DFT results

MoNbN2 in P4/mmm by PBE → N(E) within ~0.2 eV of EF 0.661 states/eV per atom, Fermi velocity averaged over the Fermi surface 5.289 10⁵ m/s
1T-germanium(IV) selenide in P-3m1, on the lattice of SnSe2 by r²SCAN+rVV10 (remark: doubtful) → N(E) within ~0.2 eV of EF 0.247 states/eV per atom
FePd in R-3m, -1% biaxial strain in the (10-10) plane by WC → N(E) within ~0.2 eV of EF 0.939 states/eV per atom, Fermi velocity averaged over the Fermi surface 3.644 10⁵ m/s, spin polarisation in the vicinity of the Fermi level -69.57 %, maximum spin magnetic moment on a single atom 2.960 μB; vs experiment: unstrained FePd (P4/mmm): ordered moment 3.01 μB (powder, for Fe, neutron diffraction at room temperature)
lithium niobate-type TiFeO3, +1.5% biaxial strain in the (0001) plane by PBEsol (remark: doubtful) → N(E) within ~0.2 eV of EF 0.424 states/eV per atom, spin polarisation in the vicinity of the Fermi level -99.99 %
MoGeSi in I4mm, +2.4% biaxial strain in the (001) plane, other dimensions held by LDA (remark: doubtful: the average over energy may be far from the value at the Fermi level itself, and can even change the other way) → N(E) within ~0.2 eV of EF 0.119 states/eV per atom
YTiO3 in R-3c by PBEsol → N(E) within ~0.2 eV of EF 0.414 states/eV per atom, spin polarisation in the vicinity of the Fermi level 67.46 %, maximum spin magnetic moment on a single atom 0.733 μB; vs experiment: YTiO3 (Pnma): ordered moment 0.77 μB (powder, for Ti, low temperature, neutron diffraction)
Hf2MoN3 in Immm, at 12 GPa by r²SCAN → N(E) within ~0.2 eV of EF 0.334 states/eV per atom
Hf2TiN2O in I4/mmm, at 16 GPa by PBE → N(E) within ~0.2 eV of EF 0.434 states/eV per atom
ZrMoCN in P3m1, +3% uniaxial strain along [0001], other dimensions held by LDA → N(E) within ~0.2 eV of EF 0.654 states/eV per atom, Fermi velocity averaged over the Fermi surface 3.335 10⁵ m/s, E(ε) − E(0) 16.94 meV/atom, σ_uniaxial (tensile > 0) 16.10 GPa
FePdNi2 in R3m by WC → N(E) within ~0.2 eV of EF 1.250 states/eV per atom, Fermi velocity averaged over the Fermi surface 2.537 10⁵ m/s, spin polarisation in the vicinity of the Fermi level -71.55 %, maximum spin magnetic moment on a single atom 2.837 μB
Co3Ni3Cd2C2 in Pmmm by WC → N(E) within ~0.2 eV of EF 0.681 states/eV per atom
NiO (nickelous oxide), atomically thin sheet by PBE → N(E) within ~0.2 eV of EF 0.670 states/eV per atom, spin polarisation in the vicinity of the Fermi level -46.27 %, maximum spin magnetic moment on a single atom 0.893 μB
ordered NiSi0.75Ge0.25 in Pm, -2.25% biaxial strain in the (010) plane by LDA → N(E) within ~0.2 eV of EF 0.264 states/eV per atom
Ta2Nb3As5 in C2/m by WC → N(E) within ~0.2 eV of EF 0.598 states/eV per atom
Li2Zn2InSb in R3m by LDA → N(E) within ~0.2 eV of EF 0.281 states/eV per atom
PtNi3Ge4 in Pm, +2.25% biaxial strain in the (100) plane, other dimensions held by PBE → N(E) within ~0.2 eV of EF 0.360 states/eV per atom
SrPbP in P-6m2, at 4 GPa by r²SCAN → N(E) within ~0.2 eV of EF 0.314 states/eV per atom, Fermi velocity averaged over the Fermi surface 6.765 10⁵ m/s
Zr2Mo3C3Sn2 in P3m1 by WC → N(E) within ~0.2 eV of EF 0.673 states/eV per atom
HfTaW2Mo2 in Imm2 by LAK → N(E) within ~0.2 eV of EF 0.429 states/eV per atom
CuGe2SnO5 in P3m1 by PBE → N(E) within ~0.2 eV of EF 0.243 states/eV per atom, spin polarisation in the vicinity of the Fermi level -28.60 %, maximum spin magnetic moment on a single atom 0.110 μB
L12 Fe3Pt in Pm-3m, -1.2% biaxial strain in the (001) plane by PBE → N(E) within ~0.2 eV of EF 1.122 states/eV per atom, Fermi velocity averaged over the Fermi surface 3.162 10⁵ m/s, spin polarisation in the vicinity of the Fermi level -44.26 %, maximum spin magnetic moment on a single atom 2.669 μB; vs experiment: unstrained Fe3Pt (Cu3Au type, Pm-3m): ordered moment 2.7 μB (for Fe, 4.2 K, atomically ordered)
Nb3Mo3PtAl in Pmm2 by PBEsol → N(E) within ~0.2 eV of EF 1.143 states/eV per atom
Sb2V2P3Cl3 in Pmm2, at 1.5 GPa by PBEsol → N(E) within ~0.2 eV of EF 0.711 states/eV per atom, spin polarisation in the vicinity of the Fermi level 29.42 %, maximum spin magnetic moment on a single atom 1.575 μB
Nb4Sb2O in P-6m2 by PBE (remark: doubtful) → N(E) within ~0.2 eV of EF 0.300 states/eV per atom
SrPtZnGa in R3m by PBE → N(E) within ~0.2 eV of EF 0.476 states/eV per atom, Fermi velocity averaged over the Fermi surface 5.844 10⁵ m/s
ordered Sr0.5Ca0.5MnBi2 in P4mm, +1.2% uniaxial strain along [100] by PBEsol (remark: not the ground state; doubtful) → N(E) within ~0.2 eV of EF 0.645 states/eV per atom
TiPdGe in P4/nmm by PBEsol → N(E) within ~0.2 eV of EF 0.793 states/eV per atom
γ-titanium monoaluminide by WC → N(E) within ~0.2 eV of EF 0.925 states/eV per atom, Fermi velocity averaged over the Fermi surface 3.621 10⁵ m/s, Voigt–Reuss–Hill shear modulus 70.20 GPa, E_Hill 176.2 GPa, elastic stiffness c11 204.4 GPa, elastic stiffness c12 61.92 GPa; vs experiment: TiAl (γ, P4/mmm): shear modulus 75.7 GPa (298 K), Young's modulus 175 GPa
CsCl-type cobalt monoaluminide, +3% uniaxial strain along [111] by PBE → N(E) within ~0.2 eV of EF 0.431 states/eV per atom, Fermi velocity averaged over the Fermi surface 3.087 10⁵ m/s, E(ε) − E(0) 10.06 meV/atom, σ_uniaxial (tensile > 0) 8.733 GPa
Ba2IrO4 in I4/mmm, +3% uniaxial strain along [100] by PBE → N(E) within ~0.2 eV of EF 0.584 states/eV per atom, E(ε) − E(0) 4.556 meV/atom, σ_uniaxial (tensile > 0) 3.212 GPa
MnCoPd3Ni3 in P-4m2, +2% uniaxial strain along [001] by MS2 → N(E) within ~0.2 eV of EF 0.525 states/eV per atom, spin polarisation in the vicinity of the Fermi level -42.80 %, maximum spin magnetic moment on a single atom 3.925 μB
PtFe in Pm-3m, on the lattice of CoFe by PBE → N(E) within ~0.2 eV of EF 1.318 states/eV per atom, Fermi velocity averaged over the Fermi surface 3.661 10⁵ m/s, spin polarisation in the vicinity of the Fermi level -43.87 %, elastic stiffness c11 308.8 GPa, elastic stiffness c12 479.1 GPa, elastic stiffness c44 204.9 GPa